Computed values

According to PET-OMat-S (machine-learned potential), Cr2AgTe4 (Fd-3m, No. 227) ((001) in-plane biaxial strain of -1%) has an average volume per atom of 27.0 Å^3/atom. When unstrained Cr2AgTe4 (Fd-3m) is measured, the volume is 26.25 Å³/atom (diffraction). According to MACE-MPA-0 (machine-learned potential), Mn6Cu2CO (P4/mmm, No. 123) has an arithmetic mean of the Voigt and Reuss shear moduli of 46.39 GPa, a Hill Young's modulus E_H of 117.1 GPa, an elastic modulus C11 of 168.2 GPa, an elastic modulus C12 of 61.81 GPa, an elastic modulus C13 of 41.91 GPa and an elastic modulus C33 of 123.6 GPa. According to DFT (PBE), TaWO4 (Pmn2_1, No. 31) has an electronic DOS in a window of about ±0.4 eV centered on the Fermi energy of 0.384 states/eV per atom. At the RPBE level, perovskite SrVO3 (ferromagnetic) (remark: doubtful: it includes the strain energy of another functional's geometry) shows a formation energy from the elements of -2.55 eV per atom. At the DFT (PBE) level, SrPb (Cmcm, No. 63) shows an average volume per atom of 37.4 Å^3/atom. Experimentally, it has a volume of 35.66 Å³/atom (diffraction). According to DFT (PBEsol), Al2PSb (R3m, No. 160) (biaxially strained by +1.6% in the (0001) plane, cell otherwise fixed) has an E(ε) − E(0) of 5.962 meV per atom and a mean biaxial stress (tension positive) of 2.369 GPa. At the DFT-LDA level, a 2D form of HfSSe (biaxial strain ε_∥ = +2.25%) (remark: doubtful) shows a conduction band minimum below the vacuum level of 5.13 eV. According to DFT (PBEsol), GeSi11 (Pmm2, No. 25) (+3% strain along [010], no Poisson relaxation) (remark: doubtful: the gap is so narrow that the bands may be inverted) has a hole effective mass m_h* harmonically averaged over directions of 0.212 m_e. At the DFT (PBEsol) level, MgCdC12 (P6/mmm, No. 191) (under an applied pressure of 15 GPa) shows an average volume per atom of 9.5 Å^3/atom. At the DFT-LDA level, AgIn4 (I4/mmm, No. 139) (remark: doubtful: it includes the strain energy of another functional's geometry) shows a formation energy from the elements of 0.02 eV per atom. According to DFT (PBE), a 2D form of HAlO2 (-1.2% in-plane uniaxial strain perpendicular to the shortest lattice vector) has an ionization potential of 5.68 eV. According to DFT-LDA, PbZnTe2 (P-4m2) (remark: doubtful: the cell is unstable against strain in DFT) has an elastic modulus C11 of 50.86 GPa, an elastic modulus C12 of 23.82 GPa, an elastic modulus C13 of 37.64 GPa, an elastic modulus C33 of 67.64 GPa and an elastic modulus C44 of -26.06 GPa.